Crystal, Space group, Case, Theory, Remark, Result, expt.
CuIr3In8, #221, -, HSE06 hybrid DFT, -, energy of formation -0.2 eV per atom, -
MgHfZrZn, #99, "tungsten incorporated on the hafnium sublattice (W(Hf)), 1 in 8", BEEF-vdW, doubtful: it includes the strain energy of another functional's geometry, substitution energy 1.1 eV, -
TaSn2SSe5, Cm, "sheet, 2 layers", r2SCAN+D3(BJ)-ATM, -, cleavage energy 0.3 J/m², -
Na2CaPbCl6, #146, "sulfur incorporated on the chlorine sublattice (S(Cl)) (site 2 of 2), 1 in 18", HSE06 hybrid DFT, -, calculated widest gap near the Fermi level 3.034 eV; calculated gap between filled and empty levels 1.848 eV; net spin moment of the cell 1 μB; largest spin moment on one atom 0.782 μB, -
Au2AgSn, #123, "neutral gold monovacancy (V(Au)), 32-atom cell", BLYP, -, density of states within about 0.4 eV of the Fermi level 0.317 states/eV per atom, -
Sr3Cd2P4, C2/m, -, GGA-PBEsol, -, bulk modulus 55 GPa, -
Ga3PAs2, #9, "(010) face, 5.9 Å film", r2SCAN meta-GGA, -, surface energy 0.8 J/m², -
PtHg, #123, "(110) face, 8.4 Å film", WC, doubtful: it includes the strain energy of another functional's geometry, surface energy 1.7 J/m², -
AlN, #187, -, rVV10, -, volume 13 Å³ per atom, AlN (P63mc): volume 10.43 Å³/atom (diffraction)
Sc3S2, #166, "(11-20) face, 5.3 Å film", DFT-LDA, doubtful: it includes the strain energy of another functional's geometry, surface energy 1.4 J/m², -
HfLiAu3Hg, #8, -, HSE06 hybrid DFT, doubtful: the cell and its end members may not have kept one structure, energy of mixing from HfAu4Hg and HfLi4Hg in the C2/m structure -137.5 meV/atom, -
perovskite GdCrO3, -, "(001) face, 10.5 Å film", HSE06 hybrid DFT, not the ground state, net moment 2.0 μB per atom, -
VNb2TaC4, #166, "germanium incorporated on the carbon sublattice (Ge(C)) (next to 3 Nb and 3 Ta), 1 in 16", r2SCAN+SOC, -, density of states within about 0.4 eV of the Fermi level 0.399 states/eV per atom, -
Ga2Sn4BiAs, #82, -, r2SCAN+SOC, -, calculated band gap 0.0 eV, -
LaRhGe2, #63, "neutral lanthanum monovacancy (V(La)), 32-atom cell", r2SCAN+rVV10, -, density of states within about 0.4 eV of the Fermi level 0.515 states/eV per atom, -
Ga2Al3PAs4, Imm2, "neutral Al-on-As antisite (site 2 of 4), 30-atom cell, from the pure elements", MACE-MPA-0 (machine-learned potential), -, defect formation energy 2.1 eV, -
Hf3Si, #221, "(111) face, 12.2 Å film", HSE06 hybrid DFT, -, density of states within about 0.2 eV of the Fermi level 0.708 states/eV per atom, -
A15 V3Pd, #223, "arsenic incorporated on the palladium sublattice (As(Pd)), 1 in 8", HSE06 hybrid DFT, -, substitution energy -2.4 eV, -
Hf2ZrC2N, #156, "(11-20) face, 4.9 Å film", GGA-PBEsol, -, calculated band gap 0.0 eV, -
Ni3Fe, #194, "(0001) face, 4.0 Å film", HSE06 hybrid DFT, doubtful: it includes the strain energy of another functional's geometry, surface energy 1.9 J/m², -
CrV2WN4, #187, "neutral tungsten-on-chromium antisite (W(Cr)), 32-atom cell, from the pure elements", r2SCAN+rVV10, -, defect formation energy 0.1 eV, -
MnGa2SbO8, #65, "indium incorporated on the gallium sublattice (In(Ga)), 1 in 4", AM05+U, -, density of states within about 0.4 eV of the Fermi level 0.427 states/eV per atom; spin polarisation near the Fermi level 49.67 %; net spin moment of the cell 4.304 μB; largest spin moment on one atom 2.991 μB, -
Co4NiPtAl6, #12, -, r2SCAN meta-GGA, -, density of states within about 0.4 eV of the Fermi level 0.321 states/eV per atom; spin polarisation near the Fermi level 34.23 %; shear modulus (Hill average) 104.8 GPa; Young's modulus (Hill average) 263.6 GPa; largest spin moment on one atom 0.847 μB; energy of mixing from Co2PtAl3 and Co2NiAl3 in the Cmmm structure -19.78 meV/atom, -
Y2Sc4AsS5, #1, -, PET-MAD-S 1.6 (machine-learned potential), -, volume 19 Å³ per atom, -